Na3InSb2 (P21/c): calculated and measured properties

Volume: calculated: r²SCAN+rVV10 28.07 Å³/atom | expt.: 28.38 Å³/atom (diffraction)